First-principles data

compound & symmetry & system & theory & remark & result & observed \\
\hline
zinc-blende AsGa & - & - & HSE06@PBE & - & theoretical minimum direct band gap 1.247 eV & band gap = 1.43 eV (sphalerite, at Γ) \\
CaTl₃ & Pm3̄m & - & DFT-PBEsol & - & bulk modulus K 40 GPa & - \\
AlInSe₂ & I4/mcm & - & DFT-PBEsol & - & formation energy -0.2 eV/atom & - \\
A15 Nb₃Sn & Pm3̄n & - & DFT (r2SCAN) & - & cell volume per atom 19 Å³ per atom & volume = 18.42 Å³/atom (diffraction) \\
AlB2-type B₂V & - & - & DFT-PBE & - & cell volume per atom 8 Å³ per atom & volume = 7.93 Å³/atom (295 K, diffraction) \\
C₂SiTi & P3m1 & +2.25% uniaxial strain along [11-20] & DFT (LDA) & doubtful: the k-points may have missed a band edge, or a crossing of bands & average electron effective mass 0.30 mₑ & - \\
cubic Laves phase CaIr₂ & - & - & MS2 & - & cell volume per atom 18 Å³ per atom & - \\
ε-NTa & P6̄2m & at 3 GPa & DFT (LDA) & - & near-Fermi-level density of states (DOS, window half-width ≈ 0.2 eV) 0.094 states/eV per atom & - \\
cubic GaSb & - & +2% biaxial strain in the (001) plane & PET-MAD-S 1.6 (machine-learned potential) & - & ΔE vs. the undeformed cell 5.382 meV atom⁻¹; mean biaxial stress (tension positive) 1.469 GPa & - \\
Hf₃MoN₄ & P6̄m2 & - & PBE+SOC & - & near-Fermi-level density of states (DOS, window half-width ≈ 0.2 eV) 0.522 states/eV per atom & - \\
CdZnS2 & P-4m2 & at 2 GPa & GW (G0W0 from PBE) & - & theoretical minimum direct band gap 2.487 eV & - \\
alpha-H₂Mg & - & - & HSE06@PBE & - & theoretical energy band gap 4.8 eV & - \\
BInPSb & P3m1 & - & DFT-PBEsol & - & shear modulus (VRH average) 47.45 GPa; E_Hill 118.2 GPa; elastic stiffness coefficient c11 145.2 GPa; elastic stiffness coefficient c12 42.82 GPa; elastic stiffness coefficient c13 29.87 GPa & - \\
NiAs-type PdTe & - & -2.4% uniaxial strain along [0001] & PBEsol+SOC & - & near-Fermi-level density of states (DOS, window half-width ≈ 0.2 eV) 0.512 states/eV per atom; mean Fermi velocity ⟨v_F⟩ 5.548 10⁵ m/s & - \\
AlB2-type ScB2 & P6/mmm & at 15 GPa & DFT-PBEsol & - & cell volume per atom 9 Å³ per atom & ScB2 (P6/mmm) at ambient pressure: volume = 10.08 Å³/atom (diffraction) \\
zinc-blende SiGe & F-43m & at 1.5 GPa & mBJ & - & m_h* (harmonic average over directions) 0.193 mₑ & - \\
Ag & Im-3m & - & DFT (LDA) & doubtful & near-Fermi-level density of states (DOS, window half-width ≈ 0.2 eV) 0.280 states/eV per atom & - \\
VZn₃ & Pm3̄m & at 2 GPa & DFT (LDA) & without LO-TO splitting & highest optical phonon frequency at Γ 295 cm⁻¹ & - \\
BeNi & Pm3̄m & - & PET-OMAD-S (machine-learned potential) & - & isotropic aggregate V_P 6.711 km s⁻¹; shear sound speed (polycrystalline) 3.643 km s⁻¹; θ_D^el 589.9 K & - \\
TaMo2N3 & P-62m & - & DFT (r2SCAN) & - & formation energy -0.7 eV/atom & - \\
B₂NP & P4̄m2 & -0.5% uniaxial strain along [001] & HSE06@PBE & - & theoretical energy band gap 1.4 eV & - \\
BInN₂ & P4̄m2 & -2% biaxial strain in the (001) plane & DFT-PBEsol & - & ΔE vs. the undeformed cell 9.695 meV atom⁻¹; mean biaxial stress (tension positive) -7.855 GPa & - \\
8H-CSi & - & started as P63mc (form 1) & DFT (LDA) & - & cell volume per atom 10 Å³ per atom & volume = 10.34 Å³/atom (8-layer polytype, diffraction) \\
In4AsN3 & P-43m & - & DFT-PBEsol & - & shear modulus (VRH average) 36.49 GPa; E_Hill 97.99 GPa; highest zone-center phonon frequency of the computed cell 466.1 cm⁻¹; mixing enthalpy with respect to F4̄3m InAs and F4̄3m InN 174.9 meV atom⁻¹; VRH Poisson's ratio 0.343; Vickers hardness predicted by an empirical model 5.511 GPa & - \\